Al4NP3 (P3m1) was studied in MACE-MPA-0 (machine-learned potential), where its minimum optical phonon frequency ω_min at the Γ point (imaginary modes negative) equals 83.56 1/cm.

Experimentally, unstrained TaS2 (2H, P63/mmc) has a highest zone-centre phonon of 404 cm⁻¹ (single crystal, 300 K, Raman spectroscopy). 1T-tantalum disulfide ((0001) in-plane biaxial strain of +1.2%) was studied in r2SCAN+D3(BJ) (remark: without LO-TO splitting), where its highest-frequency Γ mode without LO–TO splitting equals 376 1/cm.

CaGeP2 (I-42d) was studied in HSE, where its theoretical band gap E_g equals 1.57 eV.

NbRuSi (P-6m2) ((10-10) in-plane biaxial strain of +3%) was studied in r²SCAN, where its density of states within about 0.2 eV of the Fermi energy equals 0.562 states/eV per atom, its mean Fermi velocity ⟨v_F⟩ equals 5.010 10⁵ m/s, its E_strain equals 29.44 meV/atom and its direction-averaged in-plane stress σ_ip (positive for tension) equals 9.990 GPa.

Co2NiGe2 (R3m) (at 12 GPa) was studied in WC, where its theoretical band gap E_g equals 0.00 eV.

Within GGA-PBEsol, Ba6ZrSe8 (Fm-3m) is found to have an orientationally averaged electronic relative permittivity ε_r,∞ of 5.587, a direction-averaged n(0) of 2.364 and an optical anisotropy Δn (n_e − n_o) of 0.000.

Within HSEsol, Ba2TiCuN (P4/mmm) is found to have a theoretical band gap E_g of 0.00 eV.

Within MACE-MPA-0 (machine-learned potential), Sr4BiTeSBr (I-4m2) is found to have an average volume per atom of 35.0 A^3/atom.

Within N12, Lu3CuO6 (P-1) is found to have a minimum optical phonon frequency ω_min at the Γ point (imaginary modes negative) of 87.02 1/cm.

NaAlSe2 (I4/mcm) was studied in DD-RSH-CAM, where its theoretical band gap E_g equals 3.79 eV.

YSc2InN4 (Pmmm) ((010) in-plane biaxial strain of +0.75%) was studied in PET-OMat-S (machine-learned potential), where its average volume per atom equals 12.9 A^3/atom.

Within r²SCAN, Rh2AlSi2 (P-3m1) is found to have a minimum optical phonon frequency ω_min at the Γ point (imaginary modes negative) of 157.5 1/cm.

Within r²SCAN, GaSbO4 (F-43m) is found to have an E_form of -1.41 eV per atom.

HfV2N (P4/nmm) (cell parameters taken from HfTa2N) was studied in r2SCAN+D3(BJ) (remark: doubtful), where its density of states within about 0.2 eV of the Fermi energy equals 0.542 states/eV per atom, its spin polarisation near the Fermi level equals -3.58 % and its maximum spin magnetic moment on a single atom equals 1.865 μ_B.

Ga4SnBi2Se (I-42m) was studied in GGA-PBEsol, where its bulk modulus B equals 44 GPa.

YSc2InN (P4/mmm) (-0.75% uniaxial strain along [110]) was studied in HSE12, where its theoretical band gap E_g equals 0.00 eV.